Computed values

Rb3SeS2 in P-62m, No. 189 by hybrid DFT (HSE06) -> calculated least direct gap 2.36 eV
ZrGeTe4 in Cmc21, No. 36 by hybrid DFT (HSE06) -> calculated band gap 0.79 eV; vs experiment: optical gap = 0.5 eV (roughly, an indirect gap, at room temperature, from a Tauc plot, on bulk flakes)
SrNaAs in P-62m, No. 189 by r2SCAN+rVV10 -> bulk modulus 39 GPa
AlScMgO4 in R3m, No. 160 by hybrid DFT (HSE06) -> static dielectric constant 11.5
BeHgS2 in I-42d, No. 122 by DFT (r2SCAN) -> lattice thermal conductivity along a at 300 K by the Boltzmann equation in r2SCAN 2.15 W/(m K), lattice thermal conductivity along b at 300 K by the Boltzmann equation in r2SCAN 2.15 W/(m K), lattice thermal conductivity along c at 300 K by the Boltzmann equation in r2SCAN 1.80 W/(m K), free path beyond which half of the heat is carried at 300 K by the Boltzmann equation in r2SCAN 18.9 nm, mean lattice thermal conductivity with one isotope of each element at 300 K by the Boltzmann equation in r2SCAN 2.05 W/(m K), share of the heat-carrying phonons' scattering that is by four-phonon collisions at 300 K by the Boltzmann equation in r2SCAN 25.0 %
Ti2CN in R-3m, No. 166 by DFT (r2SCAN) -> spread of the superconducting gap over the Fermi surface in r2SCAN, with any correction for spin-orbit coupling 56 %, London penetration depth without defects in r2SCAN, with any correction for spin-orbit coupling 38 nm, coherence length without defects in r2SCAN, with any correction for spin-orbit coupling 320 nm, product of λ and the phonons' mean square energy in r2SCAN, with any correction for spin-orbit coupling 1208 meV², logarithmic mean energy of the phonons that couple in r2SCAN, with any correction for spin-orbit coupling 42.9 meV, depairing current density without defects 22.2 MA/cm²
stannite Cu2CdSiTe4 in I-42m, temperature: 300, mass of: Si, mass: 128.0 by Boltzmann equation in r2SCAN, with Si's mass set to 128 -> share of the lattice thermal conductivity that is tunnelling between modes at 300 K by the Boltzmann equation in r2SCAN, with one element's mass changed 1.80 %, share of the heat-carrying phonons' scattering that is by four-phonon collisions at 300 K by the Boltzmann equation in r2SCAN, with one element's mass changed 15.6 %, free path beyond which half of the heat is carried at 300 K by the Boltzmann equation in r2SCAN, with one element's mass changed 110.4 nm, lattice thermal conductivity along a at 300 K by the Boltzmann equation in r2SCAN, with one element's mass changed 5.20 W/(m K), lattice thermal conductivity along b at 300 K by the Boltzmann equation in r2SCAN, with one element's mass changed 5.20 W/(m K), lattice thermal conductivity along c at 300 K by the Boltzmann equation in r2SCAN, with one element's mass changed 4.31 W/(m K)
Zr2CoSe4 in C2/m, No. 12 by DFT (r2SCAN) -> formation energy -1.27 eV/atom
AlCr2B2 in Cmmm, No. 65 by DFT (r2SCAN) -> volume 9.4 Å³/atom
2H-TaS2 in P63/mmc, wavelength: 500, thickness: 10 by DFT (r2SCAN) -> redness a* 3, yellowness b* -8, chroma C* 9, share of sunlight that a flat surface absorbs 70 %, transmittance of daylight through a film 10 nm thick 73 %, width of the hyperbolic range of photon energy 0.65 eV
TiLi2Cs2O4 in P-1, No. 2 by DFT (r2SCAN) -> share of the positive part of the expansion at 300 K that modes with a negative Grüneisen parameter cancel, by r2SCAN 0.00 %, product of Young's modulus and the square of r2SCAN's mean linear expansion at 300 K 22.2 J/(m³ K²)
V2TiC3 in P-3m1, No. 164, spin-orbit: if heavy by DFT (r2SCAN) -> phonon-limited resistivity at 300 K along the best direction in r2SCAN, with any correction for spin-orbit coupling 47.61 μΩ cm, ratio of the highest to the lowest resistivity by direction in r2SCAN, with any correction for spin-orbit coupling 1.10, phonon-limited resistivity at 77 K by Ziman's formula in r2SCAN, with any correction for spin-orbit coupling 4.23 μΩ cm, rise of the phonon-limited resistivity with temperature at 300 K in r2SCAN, with any correction for spin-orbit coupling 0.430 % per K, Drude lifetime of the electrons at 300 K in r2SCAN, with any correction for spin-orbit coupling 5.5 fs, plasma energy in r2SCAN, with any correction for spin-orbit coupling 4.25 eV